DFT results

lutetium lithium fluoride (space group P2/c) by HSE06@PBE -> computed Eg 10.08 eV; vs lab value: LiLuF4 (scheelite, I41/a): band gap 11.0 eV
intermetallic UIr (space group P2₁/c), +4.5% uniaxial deformation along [010], cell otherwise fixed by hybrid DFT (HSE06) -> DOS within ~0.4 eV of EF 0.584 states/eV per atom, spin polarization P close to the Fermi level 19.39 %, max. atomic spin moment ms 1.893 μB; vs lab value: unstrained UIr (P21/c): ordered moment 0.6 μB (for U)
copper silver lead telluride (Cu₃AgPb₂Te₆) (space group P1) by hybrid DFT (HSE06) -> DOS within ~0.4 eV of EF 0.188 states/eV per atom
intermetallic Ca₂Hg₃Cu₂ (space group C2/m) by PET-OMat-S (machine-learned potential) -> polycrystalline shear modulus in the Voigt-Reuss-Hill approximation 18.73 GPa, Hill-averaged Young's modulus 49.87 GPa, ν (Hill average) 0.331, polycrystalline longitudinal sound velocity 2.925 km/s, vt (polycrystal) 1.469 km/s, elastic Debye temperature θD 174.7 K
VFeCoGa (space group F-43m) by MACE-MPA-0 (machine-learned potential) -> cell volume per atom 11.8 Å^3/atom
cobalt nickel selenide (Co₅NiSe₈) (space group F4̄3m) by DFT (r2SCAN) -> enthalpy of formation -0.34 eV atom⁻¹
lead cadmium tin sulfide (PbCd₂SnS₄) (space group Pmmm) by LDA (VWN) -> DOS within ~0.2 eV of EF 0.168 states/eV per atom
intermetallic Be₈HfTa₃ (space group Fmmm) by hybrid DFT (HSE06) -> DOS within ~0.4 eV of EF 0.265 states/eV per atom
NiCoCaSiGe (space group P4mm) by MACE-MPA-0 (machine-learned potential) -> softest optical mode frequency at q = 0 (negative if unstable) 51.91 1/cm
zirconium niobium vanadium nitride (ZrNbVN₃) (space group Imm2), (001) biaxial strain, ε = -1.6% by rSCAN -> net spin moment 0.26 μB per atom
zinc manganese tungsten oxide (Zn₂MnWO₆) (space group P2₁/c) by DFT (r2SCAN) (remark: doubtful: it includes the strain energy of another functional's geometry) -> enthalpy of formation -1.96 eV atom⁻¹
ordered Ga₀.₈Al₀.₂P₀.₄As₀.₆ (space group Imm2), (010) biaxial strain, ε = +1.2% by DFT (r2SCAN) -> a-axis lattice constant 3.998 Å, unit-cell parameter b 3.928 Å, cell parameter along the c axis 28.20 Å, density ρ 4.445 g cm⁻³, average distance from each atom to its closest neighbor 2.421 Å, minimum first-shell distance around Ga 2.389 Å